Computed values

LiAg2TaSe4 (I-4), -1.5% uniaxial strain along [100] | SG4 | E_strain: 0.398 meV/atom | uniaxial stress (tension positive): -0.325 GPa
LuSc2InN4 (P2/m) | B3LYP | theoretical minimum vertical band gap: 2.282 eV
LiBi (R-3m) | TPSS | formation enthalpy: -0.38 eV/atom
MgCuNiIn (F-43m) | DFT (PBEsol) | second-order elastic constant C44: 79.50 GPa | Hill-averaged Poisson ratio: 0.320 | longitudinal sound velocity vl (polycrystalline): 4.771 km s⁻¹ | polycrystalline shear wave velocity: 2.454 km s⁻¹ | Debye temperature ΘD from the average sound velocity: 333.6 K
C4H8N2O2S (P-1) | r2SCAN+D3(BJ) | cell volume per atom: 9.3 Å³/atom; vs lab value: volume = 9.64 Å³/atom (173 K, diffraction)
Fe2CoB2 (Immm), 5 GPa | DFT (r2SCAN) | net magnetic moment μ: 1.03 μB per atom
Pd6Cu2B (Fm-3m) | DFT (PBEsol) | lowest zone-center optical phonon frequency (negative if imaginary): -48.67 cm^-1
SrPd2SnP (I4mm) | TPSS | density of states N(E) averaged over approximately EF ± 0.2 eV: 0.447 states/eV per atom
Ga4Al2As3Bi3 (P3m1), strained +1.8% in shear between [11-20] and [0001] | SevenNet-0 (machine-learned potential) | E_strain: 0.428 meV/atom | tangential stress: 0.270 GPa
Al6BSb7 (R3m) | DFT (r2SCAN) | density ρ: 4.338 g/cc | mean distance to the closest neighbouring atom: 2.592 angstrom | lattice parameter a: 4.288 angstrom | lattice parameter c: 73.90 angstrom | d_avg (Sb site to first-shell neighbours): 2.630 angstrom
Ba4Zn2PNAs2 (Pm), -1.5% biaxial strain in the (001) plane | DFT (PBEsol) | theoretical bandgap energy: 0.32 eV
C2N2Te3 (Pnma), +3.6% isotropic strain within the (100) plane | r2SCAN+D3(BJ) | conduction-band effective mass: 0.62 mₑ